Formula & Symmetry & System & Method & Average volume per atom [A^3/atom] & experiment \\
\hline
cubic Cs2 F6 Sb1 & Fm3̄m & - & mBEEF & 22.8 & - \\
rhombohedral Hf2 In1 N1 & R3̄m & under uniaxial strain of +1% in the [112̄0] direction & DFT (PBEsol) & 16.4 & - \\
tetragonal Ge4 Ir5 Ru1 Ta2 & I4/mmm & +0.8% biaxial strain parallel to (001) & hybrid DFT (HSE06) & 14.6 & - \\
monoclinic Cs3 P1 S2 Se1 & Cm & Cm ordering, 33% unlike pairs & hybrid DFT (HSE06) & 37.0 & - \\
tetragonal Co1 Fe5 Si2 & P4̄m2 & - & SOGGA11 & 11.4 & - \\
Ga2AlP3 & P3m1 & - & MACE-MPA-0 (machine-learned potential) & 20.8 & - \\
PtTi7 & Fm-3m & - & DFT (r2SCAN) & 16.7 & - \\
rhombohedral C1 Mo1 N1 Ti1 & R3m & under an applied pressure of 9 GPa & DFT-LDA & 9.4 & - \\
monoclinic Au2 Sc2 Zn3 & C2/m & +1.2% biaxial strain parallel to (100) & DFT (PBEsol) & 17.4 & - \\
urea phase I (CH₄N₂O) & - & under an applied pressure of 2 GPa & HSE06+D3 & 8.1 & CH4N2O (P-421m) at ambient pressure: volume 9.11 Å³/atom (293 K, diffraction) \\
tetragonal Cd1 Pb4 Te5 & I4/mmm & +1% biaxial strain parallel to (001) & hybrid DFT (HSE06) & 33.9 & - \\
orthorhombic CO₂ (carbon dioxide) & Pnma & under an applied pressure of 2 GPa & rVV10 & 12.3 & CO2 (Pa-3) at ambient pressure: volume 14.82 Å³/atom (150 K, diffraction) \\
orthorhombic Na2 Se3 Si1 & Cmc2₁ & - & hybrid DFT (HSE06) & 27.9 & - \\
cubic Fe3 V1 & Pm3̄n & - & PET-OMat-S (machine-learned potential) & 11.9 & - \\
tetragonal BaZrO₃ (barium zirconate) & I4/mcm & - & DFT (PBEsol) & 14.6 & BaZrO3 (Pm-3m): volume 14.73 Å³/atom (diffraction) \\
Cu3Au-type Mn₃Ge & - & -0.8% biaxial strain parallel to (111) & DFT (r2SCAN) & 13.4 & - \\